Calculated properties

BaCuNiAs2 (space group I-4m2) by PBE => density of states within about 0.2 eV of the Fermi energy 0.588 states/eV per atom
orthorhombic In3Ga2P3As2 (space group Imm2), neutral antisite Ga on the P sublattice (Ga_P) (site 2 of 3), calculated in a cell of 30 atoms by PBEsol => theoretical HOMO-LUMO gap 0.000 eV
Ba2CaMoO6 (space group I4/m), neutral Mo vacancy, 40-atom cell by PBE+U => net spin magnetization integrated over the cell 6.001 Bohr magnetons, largest local magnetic moment (spin contribution) 0.775 Bohr magnetons
rock-salt lead(II) sulfide(001) surface, t_film = 5.9 Å by PBE => electron affinity 2.72 eV [observed: PbS (Fm-3m): electron affinity 4.6 eV (300 K)]
cubic cadmium oxide(110) surface (space group F-43m), t_film = 7.2 Å by PBEsol => valence band maximum below the vacuum level 5.77 eV
tetragonal thorium osmium silicide ThOs2Si2 (space group I4/mmm), Ru replacing Os (Ru_Os), 1 of 10 replaced by r2SCAN => density of states within about 0.4 eV of the Fermi energy 0.447 states/eV per atom
rock-salt magnesium sulfide(001) surface (space group Fm-3m), t_film = 15.5 Å by PBE (remark: doubtful: it includes the strain energy of another functional's geometry) => surface energy σ 0.38 J m⁻²
triclinic SnGeSb4Te8 (space group P-1) by optB86b-vdW => density of states within about 0.4 eV of the Fermi energy 0.454 states/eV per atom
rhombohedral indium aluminum arsenide InAlAs2 (space group R3m), Zn replacing In (Zn_In), biaxial ε∥ = -1.2% in (0001) ({111} in cubic indices), 1/7 substitution by PET-OMAD-S (machine-learned potential) => substitution energy 0.28 eV
orthorhombic indium oxybromide (space group Pmmn), two-dimensional structure, layer count 2 by HSE06@PBE => theoretical bandgap energy 3.27 eV
orthorhombic vanadium(III) oxychloride (space group Pmmn), two-dimensional structure, 1 ML by r2SCAN+D3(BJ) => ΔHf -2.19 eV per atom
tetragonal barium lead titanium oxide BaPbTi2O6 (space group I4mm) by PBEsol => average volume per atom 12.7 Å3/atom
monoclinic HZO (space group P21/c) by PBE => average volume per atom 12.9 Å3/atom
B2 IrAl (space group Pm-3m), neutral Al vacancy defect (Vac_Al), Al-rich environment, 32 atoms per supercell by PET-MAD-S 1.6 (machine-learned potential) => E_f 2.53 eV
9R-zinc sulphide(11-20) surface, t_film = 7.5 Å by revTPSS (remark: doubtful: it includes the strain energy of another functional's geometry) => surface energy σ 0.39 J m⁻²
2H-niobium disulfide, two-dimensional structure, layer count 3 by optB88-vdW => cleavage energy 0.47 J m⁻²
TiMoSi2 (space group Pmn21), (100) surface, 3.9 Å film by r2SCAN => surface energy σ 2.05 J m⁻²
AuBi2 (space group Fm-3m), (111) surface, 8.2 Å film by PBE => surface energy σ 0.41 J m⁻²
tetragonal barium strontium niobium oxide BaSrNb2O6 (space group P4/mmm), N replacing O (N_O) (site 3 of 3), 16.7% N substitution by revPBE => density of states within about 0.4 eV of the Fermi energy 0.192 states/eV per atom
Td-tungsten ditelluride by MACE-MPA-0 (machine-learned potential) (remark: doubtful: it includes the strain energy of another functional's geometry) => ΔHf -0.12 eV per atom [observed: formation enthalpy -38 kJ/mol (single crystal, 298.15 K, fluorine combustion calorimetry)]
AlB2N2P (space group Cm), O substituting for N (next to 1 B), 12.5% O by r2SCAN+D3(BJ) => lattice parameter a 10.79 Å, unit-cell edge length b 2.889 Å, length of lattice vector c 4.795 Å, average distance from the impurity site to its closest neighbour 1.421 Å, lattice volume change on a per-atom basis -3.807 %
orthorhombic Nb3CN2 (space group Amm2), neutral C vacancy defect (Vac_C), 30-atom supercell, referenced to the pure elements by PET-MAD-S 1.6 (machine-learned potential) => E_f 1.79 eV
trigonal gallium aluminum nitride GaAl5N6 (space group P3m1), Mg replacing Al (Mg_Al) (site 3 of 5), 1 of 20 replaced by PBEsol => substitution energy 3.37 eV
β-Ga2O3 (space group C2/m), (100) surface, 6.0 Å film by PBEsol => electron affinity 4.87 eV [observed: electron affinity 4 eV (single crystal, (100) face, photoemission spectroscopy)]
InSbSTe2, sheet by HSE06 => theoretical bandgap energy 0.97 eV
trigonal aluminum indium gallium antimonide Al2InGa3Sb6 (space group P31m), Si replacing Ga (Si_Ga), 1 of 9 replaced by PBEsol => lattice parameter a 7.585 Å, length of lattice vector c 7.163 Å, mean dopant-site bond length (CN = 4) 2.634 Å, lattice volume change on a per-atom basis 0.042 %
monoclinic sodium tin oxide Na4SnO3 (space group Cc) by SevenNet-0 (machine-learned potential) => average volume per atom 17.3 Å3/atom
rhombohedral germanium monosulfide (space group R3m) by PBEsol => average volume per atom 19.3 Å3/atom [observed: GeS (Pnma): volume 20.48 Å³/atom (diffraction)]
orthorhombic hafnia(100) surface (space group Pca21), t_film = 7.8 Å by PBEsol => electron affinity 3.17 eV [observed: HfO2 (phase not stated): electron affinity 2.5 eV]
orthorhombic barium fluoride(001) surface, t_film = 16.0 Å by HSE03 => theoretical bandgap energy 7.30 eV [observed: bulk BaF2 (Fm-3m): band gap 10.6 eV]
hexagonal V4Sn3GeH4 (space group P-6m2) by MACE-MPA-0 (machine-learned potential) (remark: doubtful: it relaxed to a cell whose proportions differ from the given one's by over 8%) => C44 48.75 GPa, highest Γ-point phonon frequency of the simulation cell 1375 cm-1, mixing energy relative to VSnH and VGeH in the P-6m2 structure 11.27 meV atom⁻¹
monoclinic silica(010) surface (space group Cc), t_film = 12.8 Å by LDA => theoretical bandgap energy 1.72 eV [observed: bulk SiO2 (quartz, P3121): band gap 9.0 eV (approximate)]